Formula & Space group & Case & Method & Remark & Electron affinity (EA) [eV] & expt. \\
\hline
orthorhombic germanium selenide & - & 2D sheet, 3-layer slab & HSE06@PBE & - & 3.42 & GeSe (Pnma): electron affinity = 4.27 eV (ionisation energy less the band gap) \\
wurtzite InN & P63mc & (11-20) surface, 5.4 Å film & DFT (PBE) & - & 4.81 & InN (P63mc): electron affinity = 5.8 eV \\
AlAuSe$_2$ & Pmn2$_1$, #31 & 2D sheet, 4-layer slab & PBE+D3 & - & 4.34 & - \\
ZnHgSSe & R3m, #160 & (11$\bar{2}$0) face, t$_{film}$ = 8.3 Å & hybrid DFT (HSE06) & - & 4.30 & - \\
ordered CdSe$_{0.8}$Te$_{0.2}$ & I$\bar{4}$m2, #119 & (100) face, t$_{film}$ = 4.5 Å & TPSS & - & 3.71 & - \\
B1 potassium chloride & - & (110) face, t$_{film}$ = 13.3 Å & BLYP & - & 1.24 & KCl (Fm-3m): electron affinity = 0.413 eV \\
TiHfSr$_2$O$_6$ & I4/m, #87 & (100) face, t$_{film}$ = 5.7 Å & DFT (PBE) & - & 1.84 & - \\
TiO2-II & Pbcn & (001) surface, 9.9 Å film & SCAN & - & 4.46 & TiO2 (phase not stated): electron affinity = 4.1 eV (from conduction band minimum versus vacuum) \\
Mg$_3$HgS$_3$Se & P3m1, #156 & (11$\bar{2}$0) face, t$_{film}$ = 6.2 Å & DFT (PBE) & - & 3.78 & - \\
B4 zinc oxide & - & (10$\bar{1}$0) face, t$_{film}$ = 8.4 Å & HSE06@PBE & - & 4.66 & electron affinity = 4.6 eV ((10-10) face) \\
β-silicon nitride & - & (0001) face, t$_{film}$ = 7.3 Å & DFT (PBE) & - & 3.80 & Si3N4 (amorphous): electron affinity = 2.1 eV \\
cadmoselite (cadmium selenide) & - & (10$\bar{1}$0) face, t$_{film}$ = 15.2 Å & DFT-LDA & - & 5.10 & CdSe (P63mc): electron affinity = 4.95 eV (approximate value) \\
Sc4AlInN6 & C2/m & (010) surface, 14.0 Å film & HSEsol & - & 2.24 & - \\
tetragonal barium tungstate & - & (001) face, t$_{film}$ = 12.9 Å & DFT (PBE) & - & 2.44 & - \\
RhTaO4 & I41md & (110) surface, 7.1 Å film & DFT (PBEsol) & - & 6.26 & - \\
Bi$_3$SbS$_2$Te$_4$ & Cm, #8 & 2D sheet, layer number N = 1 & rev-vdW-DF2 & doubtful & 4.57 & - \\
In$_3$AsSb$_2$ & P3m1, #156 & (11$\bar{2}$0) face, t$_{film}$ = 6.8 Å & DFT-LDA & - & 4.57 & - \\
Bi2Sb2Se3Te3 & Pm & sheet, 2 layers & HSE06+D3(BJ) & doubtful & 4.66 & - \\
ordered Si$_{0.5}$Ge$_{0.5}$ & P3m1, #156 & (11$\bar{2}$0) face, film thickness: 7.9 Å, termination: H & DFT (PBE) & - & 3.07 & - \\
SrCaTi2O6 & I-42m & (100) surface, 10.9 Å film & hybrid DFT (HSE06) & - & 3.10 & - \\
Te8Se & C2 & (100) surface, 7.4 Å film & DFT (PBEsol) & - & 4.09 & - \\
beta-indium monoselenide & - & 2D sheet, 3-layer slab & HSE06@PBE & - & 4.48 & InSe (layered, R3m): electron affinity = 4.45 eV (few layers) \\
alpha-molybdenum trichloride & C2/m, #12 & 2D sheet, layer number N = 1 & rev-vdW-DF2 & - & 5.05 & - \\
BiSnSbTe$_4$ & R3m, #160 & 2D sheet, 2-layer slab & rev-vdW-DF2 & doubtful & 4.59 & - \\